HSE06 predicts that Ba1 Cu1 La1 Te3 (Pnma) has a calculated band gap of 1.41 eV.
HSE06 gives Zn3O(SO4)2 (P21/m) a calculated band gap of 5.68 eV.
HSE06 predicts that Ba12 O19 V4 (C2/m) has a calculated band gap of 0.00 eV.
HSE06 gives Mo1 O4 Sc1 (P-1) a calculated band gap of 1.91 eV.
r2SCAN+D4 predicts that I2 P1 Zr2 (P-3m1) has a calculated band gap of 0.00 eV.
r2SCAN+U predicts that O17 Ti9 (P-1) has a calculated band gap of 0.61 eV.
Experiment gives Zr5Si3 (P63/mcm) a band gap of 0 eV (a metal, no gap). PBEsol gives Mn5Si3-type Zr5Si3 (P63/mcm) a calculated band gap of 0.00 eV.
B3LYP gives As8 B1 In3 O32 Y4 (I-42m) a calculated band gap of 4.46 eV.
HSEsol predicts that LaIn15Te8Se16 (Cm) has a calculated band gap of 2.19 eV.
r2SCAN+rVV10 gives Ag1 Cd7 Hg8 S8 Se8 (P1) a calculated band gap of 0.00 eV.
r²SCAN predicts that Mo1 N2 Ti1 (Pnma) has a calculated band gap of 0.00 eV.
r2SCAN+rVV10 predicts that Co1 Ga5 Hf1 (P4/mmm) has a calculated band gap of 0.00 eV.
Experimentally, PtAl (P213) has a band gap of 0 eV (cubic chiral B20 (FeSi type), metallic, no gap). r²SCAN predicts that B20 PtAl (P213) has a calculated band gap of 0.00 eV.
HSE06 predicts that Bi1 Ho5 Te5 (C2/m) (remark: 4f levels left out) has a calculated band gap of 0.00 eV.
In the lab, Ba2 Ga1 Te5 Y1 (Cmc21) shows a band gap of 1.08 eV (powder, diffuse reflectance). GW (G0W0@r2SCAN) gives Ba2 Ga1 Te5 Y1 (Cmc2_1) (start: r²SCAN) a calculated band gap of 1.48 eV.
r2SCANh predicts that Hf8Sn(CN2)3N10 (P-3m1) has a calculated band gap of 2.61 eV.
HSE06 gives Be1 Na2 O4 Si1 (Pca2_1) a calculated band gap of 6.56 eV.
r2SCAN+rVV10 predicts that Si1 Te5 Y5 (C2/m) has a calculated band gap of 0.00 eV.
HSE06 gives N3 Ta1 Y1 (P2_1/c) a calculated band gap of 2.20 eV.
r²SCAN gives YAlO3 (Pnma) a calculated band gap of 6.25 eV.
r²SCAN gives Al40 Ga1 O96 Sc23 (C222) a calculated band gap of 4.49 eV.
HSE06 predicts that Gd2OSe2 (Pnma) has a calculated band gap of 2.50 eV.
When In0.75Ga0.25P (P63mc) is measured, the band gap is 1.6 eV (nanostructure, 10 K, photoluminescence assigned to band-to-band emission). HSE06 gives ordered In0.75Ga0.25P (I-42m) a calculated band gap of 1.67 eV.
In the lab, ThPt2 (I4/mmm) shows a band gap of 0 eV (metallic, no gap). r2SCAN+rVV10 predicts that ThPt2 (I4/mmm) has a calculated band gap of 0.00 eV.
evGW0 gives ordered Mg0.25Zn0.75Se (P-43m) a calculated band gap of 3.23 eV.
r2SCANh gives Ag3 Ge4 In1 La12 S28 (P3) (non-spin-polarized) a calculated band gap of 0.96 eV.
HSE06 gives B2 Ga2 H2 O18 P4 Rb2 (P-1) a calculated band gap of 6.99 eV.
As measured, Mg0.2Zn0.8O (wurtzite, P63mc) has a band gap of 3.58 eV (film, 300 K, UV-Vis transmittance and reflectance). DD-r2SCANH with spin-orbit coupling gives MgZn4O5 (P3m1) a calculated band gap of 3.77 eV.
HSE06 predicts that Mg2 O3 Zn1 (Cmc2_1) has a calculated band gap of 4.29 eV.
r2SCANh gives ordered BeCdGe2Sb0.125P3.875 (P1) a calculated band gap of 1.63 eV.
In the lab, La4 O12 Ti3 (R-3) shows a band gap of 3.95 eV (powder, diffuse reflectance onset). HSE06 gives La4 O12 Ti3 (R-3) a calculated band gap of 4.57 eV.
HSE06 gives CsZnI3 (Cmc21) a calculated band gap of 4.08 eV.